Simulation summary

Zn2Cd4SeTe5 (space group P3m1) (-1.5% biaxial strain in the (0001) plane) was studied in Stillinger-Weber (force field), where its volume equals 30.4 Å³/atom.
Experiment gives BaNb2O6 (P21/c) a volume of 13.86 Å³/atom (diffraction). BaNb2O6 (barium metaniobate) (space group Pbam, No. 55) was studied in N12, where its volume equals 13.6 Å³/atom.
La2Pt4ZnAg3 (space group C222) (+2% biaxial strain in the (100) plane) was studied in r2SCAN, where its volume equals 20.9 Å³/atom.
Ta2CoAl3 (space group R-3m) was studied in rVV10, where its volume equals 14.9 Å³/atom.
TiAl (space group Cmcm) was studied in BEEF-vdW, where its volume equals 16.5 Å³/atom.
As measured, AlAs (F-43m) at ambient pressure has a volume of 22.67 Å³/atom (diffraction). Within PBEsol, cubic aluminum arsenide (pressurized to 6 GPa) is found to have a volume of 21.3 Å³/atom.
Ga3AlP2As2 (space group Cm) was studied in PBEsol, where its volume equals 21.4 Å³/atom.
AgCu2Sn4 (space group R-3m, No. 166) was studied in PBEsol, where its volume equals 20.9 Å³/atom.
Within OFR2, Cu4ScZn (space group F-43m, No. 216) is found to have a volume of 13.3 Å³/atom.
S2SnSr (space group Cm, No. 8) was studied in PET-OMAD-S (machine-learned potential), where its volume equals 25.6 Å³/atom.
Cd6Se3Te4Zn (space group R3m, No. 160) was studied in HSE06, where its volume equals 31.6 Å³/atom.
SnGe5C2 (space group R3m) (-0.75% biaxial strain in the (0001) plane) was studied in PET-OMAD-S (machine-learned potential), where its volume equals 18.2 Å³/atom.